PBE gives a (110)-oriented zinc-blende InSb surface (F-43m) (7.0 Å film) a valence band maximum below the vacuum level of 4.60 eV. In the lab, it shows an ionisation energy of 4.77 eV (single crystal, (110) face, photoelectric threshold). LDA predicts that a sheet of orthorhombic GeS (Pnma) (2 layers) has a valence band maximum below the vacuum level of 4.83 eV. Experiment gives GeS (orthorhombic layered, Pnma) an ionisation energy of 5.74 eV (XPS).